A B substitutional on C in HfZrC2 in R-3m, rhombohedral (sublattice concentration 1/14) was studied in SevenNet-0 (machine-learned potential), where its substitution energy equals 0.97 eV.
Neutral H at an interstitial site in Co2NiSi6 in P-3m1, trigonal (relative to the pure elements, supercell of 36 atoms) was studied in PBE, where its defect formation energy equals 0.99 eV.
Within revPBE, Mg3Cd2ZnO6 in C2/m is found to have an energy of mixing from Mg5ZnO6 and Cd5ZnO6 in the C2/m structure of 42.68 meV/atom.
Within LDA, CaCo2As2 in I4/mmm, tetragonal is found to have a density of states within about 0.4 eV of the Fermi level of 0.727 states/eV per atom, a spin polarisation near the Fermi level of 3.47 % and a largest spin moment on one atom of 0.563 μB. Experiment gives it an ordered moment of 0.37 μB (for Co, 10 K, saturation magnetisation).
Within LDA, a (010)-oriented surface of MnFe3 in C2/m, monoclinic (thickness t = 3.6 Å) (remark: doubtful) is found to have a density of states within about 0.2 eV of the Fermi level of 2.161 states/eV per atom.
The (111) surface of L12 ScIn3 in Pm-3m (7.7 Å film) was studied in r2SCAN (remark: doubtful: it includes the strain energy of another functional's geometry), where its surface energy equals 0.66 J/m².
A N substitutional on O (next to 2 Sn) in Ba2ZrSnO6 in P4/mmm, tetragonal (8.33% N doping) was studied in mBJ, where its net spin moment of the cell equals 1 μB and its largest spin moment on one atom equals 0.679 μB.
A neutral H-site vacancy (2-fold site) in MgH2 in Imma, orthorhombic (supercell size: 72 atoms) was studied in PBE, where its net spin moment of the cell equals 1.001 μB and its largest spin moment on one atom equals 0.053 μB.
A (010)-oriented surface of SrCa3O4 in C2/m, monoclinic (thickness t = 5.2 Å) was studied in PBEsol, where its ionization potential equals 3.19 eV.
Within revPBE, the (11-20) surface of CdZn in P-6m2 (5.8 Å film) is found to have a surface energy of 0.57 J/m².
Within HSE06@PBE, layered hexagonal AlN is found to have a computed smallest direct gap of 4.517 eV. Experimentally, AlN (F-43m) has a smallest direct gap of 5.93 eV (film, spectroscopic ellipsometry).
SnSiO4 in C2, monoclinic was studied in MACE-MPA-0 (machine-learned potential), where its shear modulus (Hill average) equals 19.37 GPa, its Young's modulus (Hill average) equals 48.98 GPa and its highest zone-centre vibration of the computed cell equals 1105 cm⁻¹.
A (10-10)-oriented surface of ScAlN2 in R-3m, rhombohedral (thickness t = 4.4 Å) was studied in PET-MAD-S 1.6 (machine-learned potential), where its surface energy equals 3.00 J/m².
Within PBEsol, a Bi substitutional on Ti in a sheet of TiSe2 (25% Bi doping) is found to have a height between the outermost atoms of 3.134 Å, a mean distance from the doped site to its 6 nearest neighbours of 2.802 Å and a change in area per atom of 11.32 %.
SrAg5 in P6/mmm, hexagonal was studied in PBEsol, where its energy of formation equals -0.19 eV per atom.
Within r2SCAN, a (100)-oriented surface of MgAs2O6 in P42/mnm, tetragonal (thickness t = 8.9 Å) is found to have an electron affinity of 6.39 eV.
Within PBEsol, RuCoGeSi in P21 is found to have an energy of formation of -0.45 eV per atom.
Within PBE0@PBE, the (010) surface of InAl2GaAs3Sb in Cm (6.2 Å film) is found to have a computed smallest direct gap of 1.742 eV.
A (001)-oriented surface of MgTa2O6 in P42/mnm, tetragonal (thickness t = 13.8 Å) was studied in HSE06@PBE, where its electron affinity equals 4.06 eV.
Within PBEsol, orthorhombic KCNS is found to have an energy of formation of -0.42 eV per atom. Experiment gives it a formation enthalpy of -200.2 kJ/mol, or -0.5187 eV/atom (298 K).
Within PBEsol, a (110)-oriented surface of diamond-cubic Ge (10.2 Å layer with hydrogen surface passivation) is found to have an ionization potential of 4.37 eV.
Within optB88-vdW, a (11-20)-oriented surface of NiCu in P-6m2, hexagonal (thickness t = 8.6 Å) (remark: doubtful: it includes the strain energy of another functional's geometry) is found to have a surface energy of 2.50 J/m².
Ta2WSi6 in C222, orthorhombic was studied in SevenNet-0 (machine-learned potential), where its energy of formation equals -0.45 eV per atom.
Within PBEsol, B1 InP (remark: doubtful: it includes the strain energy of another functional's geometry) is found to have an energy of formation of -0.03 eV per atom. As measured, InP (F-43m) has a formation enthalpy of -88.7 kJ/mol, or -0.46 eV/atom (298 K).